DFT results

At the PBE0 level, ordered chalcopyrite zinc tin phosphide (biaxially strained by +3% in the (110) plane) shows a calculated smallest direct gap of 1.818 eV. Measurements on unstrained ZnSnP2 (I-42d) find a band gap of 1.62 eV.
At the rev-vdW-DF2 level, POCl$_3$ in No. 31 (under 4.5 GPa) shows a calculated smallest direct gap of 4.241 eV.
According to evGW0@r2SCAN, GaBPAs in No. 160 (biaxially strained by +1.2% in the (0001) plane) has a calculated smallest direct gap of 1.993 eV.
At the MS0 level, C$_{23}$H$_{11}$F$_5$O$_2$S$_2$ in No. 2 (under 1.5 GPa) shows a calculated smallest direct gap of 1.577 eV.
According to TASK, HfSe$_2$ (hafnium diselenide) in No. 29 has a calculated smallest direct gap of 1.958 eV. Measurements on HfSe2 (1T, P-3m1) find a smallest direct gap of 2.02 eV (reflectivity).
At the B1WC level, PbFCl-type bismuthyl bromide shows a calculated smallest direct gap of 3.467 eV. In the lab, BiOBr (P4/nmm) shows a smallest direct gap of 3.0 eV (293 K, optical absorption).
At the HSE06 hybrid DFT level, CaPb2Te3 in Immm (+1% uniaxial strain along [010], other dimensions held) shows a calculated smallest direct gap of 1.880 eV.
According to DFT (PBEsol), In5AlP5As in P3m1 (on the lattice of Ga5AlP5As) has a calculated smallest direct gap of 1.032 eV.